InGaTe2 [P-6m2] by vdW-DF (remark: doubtful: it includes the strain energy of another functional's geometry) → heat of formation -0.33 eV atom⁻¹
In5PAs3Sb [Cm] by HSE06 → calculated energy band gap 0.38 eV
normal spinel Fe2TiO4 by PET-OMat-S (machine-learned potential) → cell volume per atom 11.5 Å³/atom; vs expt.: volume 11.14 Å³/atom (diffraction)
ordered W0.5Mo0.5Se2 [No. 187] by PBE+D3(BJ) → lowest zone-center optical phonon frequency (negative if imaginary) 28.51 1/cm, mean clamped-ion dielectric constant 13.73, direction-averaged n(0) 3.706
Mg3SSeTe [No. 44] by HSE06@PBE → calculated minimum direct band gap 2.898 eV
Sn2Si3C5 [P3m1] by PBE → heat of formation 0.32 eV atom⁻¹
PbSiCSn [R3m] by rev-vdW-DF2 → cell volume per atom 20.0 Å³/atom
HfTiWN3 [No. 156] by r²SCAN → density of states within about 0.2 eV of the Fermi energy 0.428 states/eV per atom